DFT results

Compound; Space group; Case; Functional; Remark; Result; measured
AgZnGaTe3; Cc; -; r²SCAN+rVV10; -; "theoretical density 5.87 g/cc; formation energy with respect to competing phases 17 meV per atom; atomisation energy per atom 2.93 eV per atom"; -
strontium cadmium hafnium oxide (SrCdHf7O16); #146; -; r2SCAN; -; calculated smallest direct band-gap energy Eg,dir 3.79 eV; -
C15 YIr2; -; (111) surface plane; r²SCAN+rVV10; -; vacuum work function 3.12 eV; -
olivine LiNiPO4; -; -; r²SCAN+rVV10; -; ΔHf -2.21 eV per atom; -
ordered Ga0.75Al0.25N; #6; -; r²SCAN+rVV10; -; net spin moment 0.00 Bohr magnetons per atom; -
protactinium germanide (Pa3Ge); #221; -; r2SCAN; -; net spin moment 0.00 Bohr magnetons per atom; -
bixbyite-type Fe2O3; -; (111) surface plane; r²SCAN+U; -; adsorption energy of NH3 at a cation site -0.98 eV; -
Ag2GeTe2S; Cmc21; interstitial Na; the study of a defect (r²SCAN+rVV10, against HSE06's band edges); -; "formation energy of the defect with the Fermi level at mid-gap, under growth conditions that favour it 0.99 eV; formation energy of the interstitial with the Fermi level at midgap, referenced to the pure element -1.22 eV"; -
CdAl4P4Se; #8; (30-2) surface plane; band alignment in G0W0 (on r²SCAN's bands); -; "E_vac − E_VBM (G0W0, lowest-energy surface) 6.76 eV; depth of the G0W0 conduction band minimum below the vacuum level at the most stable surface 3.88 eV"; -
MgCdSi2As4; I-4; In on Cd's site; a hydrogen-like model (on r²SCAN's band mass); a hydrogen-like estimate; "defect donor level below the conduction band edge 0.03 eV; deepest defect level measured from the nearest band edge 0.03 eV"; -
ordered Hf0.4Ti0.6N; #166; (10-110) surface plane, slab: large; r2SCAN; -; Ead of F using r²SCAN -2.743 eV; -
defect chalcopyrite HgGa2Se4; #82; neutral vacant Ga site (VGa); r2SCAN; -; M_tot(with vacancy) − M_tot(pristine) 1 Bohr magnetons; -
bismuth zirconium telluride (BiZr4Te3); #187; -; r²SCAN+D4; -; "theoretical density 8.08 g/cc; formation energy with respect to competing phases 43 meV per atom; DOS at EF 0.51 per eV per atom"; -
half-Heusler LiMgBi; -; -; r2SCAN; -; net spin moment 0.00 Bohr magnetons per atom; -
iron cobalt silicide (Fe2Co3Si); #65; (100) surface plane; r2SCAN; -; vacuum work function 4.87 eV; -
HfTiAl; P-3m1; -; r2SCAN; -; "theoretical density 7.62 g/cc; formation energy with respect to competing phases 71 meV per atom; atomisation energy per atom 5.17 eV per atom; DOS at EF 0.54 per eV per atom"; -
ordered Mg0.25Zn0.75O; #121; -; r²SCAN+rVV10; -; incompressibility 146 GPa; -
Cu2MgSiSe3S; #31; -; r2SCAN; -; "modulus of rigidity 27 GPa; E 71 GPa"; -
Mo3Al8; C2/m; neutral Mo vacancy, Mo-rich; r2SCAN; -; energy of formation 2.27 eV; -
triclinic CaGe2O5; -; start: r²SCAN; G0W0@r²SCAN; -; "min. Eg^dir (G0W0, r2SCAN start) 5.51 eV; difference between the direct and fundamental band gaps (G0W0 from r2SCAN) 0.03 eV"; -
spinel Na2MoO4; -; (100) surface plane; r²SCAN+rVV10; about 0.7 eV more on a face of like energy; "semilocal EA 1.99 eV; IE (semilocal DFT) 6.86 eV"; -
calcium silver vanadium fluoride (CaAg11V12F72); #12; -; r2SCAN; -; "theoretical density 3.76 g/cc; formation energy with respect to competing phases 13 meV per atom; atomisation energy per atom 4.22 eV per atom; DOS at EF 0.21 per eV per atom"; -
magnesium mercury cadmium selenide (MgHgCd2Se4); #121; -; r²SCAN+rVV10; -; net spin moment 0.00 Bohr magnetons per atom; -
SmVO3; Pnma; -; r²SCAN+U; -; volume per atom 11.6 Å³ per atom; SmVO3 (Pm-3m): volume 11.77 Å³/atom (diffraction)